Calculated properties

When MoWS2Se2 (alloy, P63/mmc) is measured, the optical gap is 1.74 eV (nanostructure, UV-Vis absorbance).
Q: What does r2SCAN+rVV10 give for a Sb_S center in MoWS₂Se₂ (P6̄m2, #187) (1 in 8)?
A: The calculated largest eigenvalue gap in the neighborhood of the Fermi level is 0.786 eV and the calculated E_LUMO − E_HOMO is 0.000 eV.

Task: estimate the LDA result for a neutral Co_Ni center (site 1 of 2) in NiCoSi₄ (Imma, #74) (24-atom cell).
Answer: density of states within about 0.4 eV of the Fermi energy 0.244 states/eV per atom

Q: What does PBE+D3(BJ) give for the (110) facet of PbGe (F4̄3m, #216) (11.4 Å film) (remark: doubtful: it includes the strain energy of another functional's geometry)?
A: The surface energy σ is 0.63 J/m2.

Task: estimate the PET-OMat-S (machine-learned potential) result for Al₄Ni₃Co (Im3̄m, #229).
Answer: GH 68.25 GPa, polycrystalline Young's modulus (Hill) 179.1 GPa, energy of mixing ΔE_mix (reference states: CoAl and NiAl, both in space group Pm3̄m) 13.13 meV/atom, ν_VRH 0.312, longitudinal sound speed in the polycrystalline material 6.476 km s⁻¹ and transverse sound velocity vt of the polycrystalline aggregate 3.384 km s⁻¹

Q: What does PBE give for a neutral V_O center (site 4 of 4) in NbScO₄ (Pmc2₁, #26) (24-atom cell, from the pure elements)?
A: The defect formation energy is 4.93 eV.

Q: What does r2SCAN give for Hf₅C₂N₃ (C2/m, #12)?
A: The density of states within about 0.4 eV of the Fermi energy is 0.211 states/eV per atom.

Task: estimate the rigid-ion Morse (force field) result for the (001) facet of high-temperature clinoenstatite (MgSiO₃) (9.8 Å film).
Answer: surface energy σ 1.55 J/m2

Q: What does PBE+D3(BJ) give for a sheet of Hg6Si2O7 (C2/m) (1 layer)?
A: The ΔHf is -1.02 eV per atom.

Task: estimate the PET-MAD-S 1.6 (machine-learned potential) result for the (112̄0) facet of Al₄P₃As (R3m, #160) (7.9 Å film).
Answer: surface energy σ 0.94 J/m2

Task: estimate the PBEsol result for InScGeSiO₇ (P1, #1).
Answer: calculated density 4.594 g/cc, mean NN distance 1.759 Å, cell length a 4.832 Å, cell parameter along the b axis 5.443 Å, c 5.448 Å and mean bond length at the In site for 6-fold coordination 2.184 Å

Q: What does vdW-DF-C09 give for the (100) facet of AlLaCaO₄ (I4mm, #107) (9.3 Å film) (remark: doubtful: it includes the strain energy of another functional's geometry)?
A: The surface energy σ is 1.73 J/m2.

Q: What does PBEsol give for the (101̄0) facet of L11 CuNi (5.0 Å film)?
A: The surface energy σ is 2.34 J/m2.

Task: estimate the PET-OMAD-S (machine-learned potential) result for Sn substituting for Ta (site 2 of 2) in Ta3NbC4 (Cmmm) (1 in 12).
Answer: ΔE_sub 5.27 eV

Task: estimate the PBEsol result for a neutral Pd_Al center in CsCl-type PdAl (32-atom cell, Al-rich).
Answer: defect formation energy 2.45 eV

Task: estimate the r2SCAN result for Cl substituting for O in YAgO2 (P63/mmc) (1 in 16).
Answer: net μ_spin per cell 0.998 μ_B and largest atomic spin magnetic moment 0.118 μ_B

Task: estimate the PET-MAD-S 1.6 (machine-learned potential) result for TiPdCdZn (Pmm2).
Answer: GH 26.27 GPa and polycrystalline Young's modulus (Hill) 72.99 GPa

Task: estimate the LDA result for a F_O center (next to 1 Si) in sillimanite (Al₂SiO₅) (Pnma, #62) (1 in 20) (remark: doubtful: it includes the strain energy of another functional's geometry).
Answer: ΔE_sub 3.97 eV

Task: estimate the r2SCAN result for a two-dimensional structure of CdI2-type MgI₂ (3 layers).
Answer: calculated direct band gap 4.627 eV

Q: What does PET-OMat-S (machine-learned potential) give for the (100) facet of RuMoGe₂ (P2₁, #4) (4.9 Å film) (remark: doubtful)?
A: The surface energy σ is 1.61 J/m2.

Measurements on Ga4PAs3 (alloy, F-43m) find a band gap of 1.72 eV (film, photoluminescence).
Task: estimate the PBE result for the (010) surface of Ga4PAs3 (Cm) (6.0 Å film).
Answer: calculated direct band gap 0.681 eV

Q: What does LDA give for the (001) facet of TiAg₂BaSe₄ (I222, #23) (12.6 Å film) (remark: doubtful: it includes the strain energy of another functional's geometry)?
A: The surface energy σ is 0.45 J/m2.

Task: estimate the PET-OMat-S (machine-learned potential) result for VNb₂HfO₈ (P2/m, #10).
Answer: Debye characteristic temperature from elastic data 509.2 K

Task: estimate the PBE result for a W_Ta center in TaAlPb₂O₆ (P4/mmm, #123) (1 in 4) (remark: doubtful).
Answer: ΔE_sub 3.16 eV

Q: What does PBE+SOC give for a (100) slab of SnMg (about 11 Å thick (on the ordered crystal's own axes))?
A: The density of states within about 0.2 eV of the Fermi energy is 0.430 states/eV per atom.